{"compound": "ordered InP0.375As0.625", "space_group": "Pm, monoclinic", "system": "+2% biaxial (001) strain at constant perpendicular cell length", "method": "DFT-r2SCAN", "nearest-neighbor distance averaged over all atoms [Å]": 2.620, "smallest first-neighbour distance of arsenic [Å]": 2.651, "first-shell As bond distance (max.) [Å]": 2.686}
{"compound": "Hf4NbN5", "space_group": "R-3m, rhombohedral", "system": "lattice parameters set to Ti4NbN5 values", "method": "DFT-PBEsol", "density of states within about 0.2 eV of the Fermi energy [states/eV per atom]": 0.282}
{"compound": "Ba2YNbO6", "space_group": "Fm-3m", "system": "-1.5% uniaxial strain along [111]", "method": "DFT-PBEsol", "volume [Å3/atom]": 14.8, "experiment": "unstrained Ba2YNbO6 (Fm-3m): volume 14.99 Å³/atom (diffraction)"}
{"compound": "ordered Hf0.5Zr0.5Ge", "space_group": "P4/mmm, tetragonal", "method": "LAK", "density of states within about 0.2 eV of the Fermi energy [states/eV per atom]": 0.206, "⟨vF⟩ [10⁵ m/s]": 4.643}
{"compound": "Ba2InSbSe5", "space_group": "Cmc21", "system": "+2.25% uniaxial strain along [001]", "method": "SevenNet-0+D3(BJ) (machine-learned potential)", "energy difference ΔE with respect to the unstrained lattice [meV atom⁻¹]": 1.213, "longitudinal stress in uniaxial tension (+) or compression (−) [GPa]": 0.558}
{"compound": "ScYN2", "space_group": "P3m1, trigonal", "method": "DFT-HSE06", "theoretical lowest direct bandgap [eV]": 3.071}
{"compound": "NiAs-type TiAs", "system": "(0001) plane strained biaxially by -0.8%", "method": "PET-MAD-S 1.6 (machine-learned potential)", "lowest Γ-point phonon frequency excluding acoustic modes (imaginary reported as negative) [1/cm]": 187.7}
{"compound": "ordered CdS0.375Se0.625", "space_group": "C2/m, monoclinic", "method": "mBJ", "theoretical bandgap [eV]": 0.94}
{"compound": "Yb2SO", "space_group": "P4/mmm, tetragonal", "system": "(001) plane strained biaxially by -1%", "method": "DFT-PBE", "unit cell dimension c [Å]": 5.286, "crystallographic density Dx [g/cm³]": 9.202, "first-shell O bond distance (max.) [Å]": 2.643, "lattice strain Δd/d0 of the (001) planes [%]": 0.247}
{"compound": "LaYAl2O6", "space_group": "P4/mmm, tetragonal", "method": "DFT-PBE", "bulk modulus K [GPa]": 197}
{"compound": "ordered W0.25Mo0.75Te2", "space_group": "Pmm2, orthorhombic", "system": "(010) plane strained biaxially by +0.8%", "method": "rev-vdW-DF2", "volume [Å3/atom]": 25.7}
{"compound": "Au2PdInSn4", "space_group": "P2/m, monoclinic", "system": "(001) plane strained biaxially by -0.75%", "method": "DFT-r2SCAN", "a [Å]": 5.547, "lattice parameter b [Å]": 4.336, "unit cell dimension c [Å]": 7.858, "crystallographic density Dx [g/cm³]": 9.584, "nearest-neighbor distance averaged over all atoms [Å]": 2.751, "smallest first-neighbour distance of palladium [Å]": 2.715}
{"compound": "ordered Pd2Si0.5Ge0.5", "space_group": "P-6m2, hexagonal", "method": "DFT-PBEsol", "a [Å]": 4.212, "unit cell dimension c [Å]": 5.558, "crystallographic density Dx [g/cm³]": 10.24, "nearest-neighbor distance averaged over all atoms [Å]": 2.535}
{"compound": "YMnGa", "space_group": "P4/nmm", "method": "DFT-PBEsol", "remark": "without LO-TO splitting", "highest optical phonon frequency at Γ [1/cm]": 241}
{"compound": "MgLaLuO4", "space_group": "I4mm, tetragonal", "method": "vdW-DF-C09", "remark": "doubtful: it includes the strain energy of another functional's geometry", "E_f [eV/atom]": -3.46}
{"compound": "rock-salt InP", "space_group": "Fm-3m", "method": "DFT-PBE", "volume [Å3/atom]": 21.5, "experiment": "InP (F-43m): volume 25.41 Å³/atom (diffraction)"}